DFT results

PBEsol run on Cd2STe in P3m1 finished: calculated band gap = 0.00 eV
M05 run on CaFe2O4-type In2SrO4, -3% (010) biaxial strain finished: calculated band gap = 4.57 eV [experiment: unstrained In2SrO4 (tunnel structure, Pnma): band gap = 3.6 eV]
HSE06 run on VLiNaKS4 in No. 82 finished: calculated band gap = 2.41 eV
HSE06 run on CdCs2Cl3I in No. 107, cell parameters taken from Cs2PbCl3I finished: calculated band gap = 3.92 eV
OFR2 run on V2LaSi2C in No. 123, cell parameters taken from LaMo2Si2C finished: calculated band gap = 0.00 eV
HSE06 run on HgMn4SeTe4 in No. 82, cell parameters taken from Cd4HgSeTe4 finished: calculated band gap = 1.21 eV
HSE06 run on Cu3SrBaO5 in No. 38, -3% (001) biaxial strain finished: calculated band gap = 0.00 eV
PBEsol run on BaPdSiGe2 in I4mm, +3% biaxial strain in the (100) plane finished: calculated band gap = 0.00 eV
HSE06 run on BeO in No. 136, under 10 GPa finished: calculated band gap = 9.48 eV [experiment: BeO (P63mc) at ambient pressure: band gap = 10.6 eV]
r²SCAN run on Sc2HgSe2Te2 in No. 5, cell parameters taken from HgGa2Se2Te2 finished: calculated band gap = 1.25 eV
HSE06+D3(BJ) run on HgBr2 in Cmc21 finished: calculated band gap = 3.42 eV [experiment: band gap = 3.6 eV]
HSE12s+SOC run on Pd3PtIn4 in Pm finished: calculated band gap = 0.00 eV
HISS run on PbSi4C5 in No. 160 finished: calculated band gap = 1.01 eV
LDA run on Na2K2OSe in No. 99, +1.6% (100) biaxial strain finished: calculated band gap = 1.61 eV
optB88-vdW run on AgCdPO4 in I-4 finished: calculated band gap = 1.07 eV
DD-PBE0 run on HfBa2OS3 in No. 71 finished: calculated band gap = 2.90 eV
PBEsol run on Ir7NiTa4 in No. 12, -1% (001) biaxial strain finished: calculated band gap = 0.00 eV
HSE06 run on MgBaO2 in No. 129 finished: calculated band gap = 4.23 eV
vdW-DF-cx run on Cu2MgGeTe4 in No. 121, under 6 GPa finished: calculated band gap = 0.19 eV
HSE06 run on Mg4P6N12S in I-43m finished: calculated band gap = 6.36 eV
HSE06 run on Ag4CaP2 in No. 65 finished: calculated band gap = 0.00 eV
WC run on Lu4Ba3O9 in No. 146, -1.2% (10-10) biaxial strain finished: calculated band gap = 3.40 eV [experiment: unstrained Lu4Ba3O9 (R3): band gap = 5.64 eV (powder, diffuse reflectance)]
HSE06 run on ordered Zr0.5Ti0.5GeO4 in No. 71, under 2.5 GPa finished: calculated band gap = 3.18 eV
HISS+SOC run on ordered YFe2Si1.5Ge0.5 in No. 38, +2.4% (001) biaxial strain finished: calculated band gap = 0.00 eV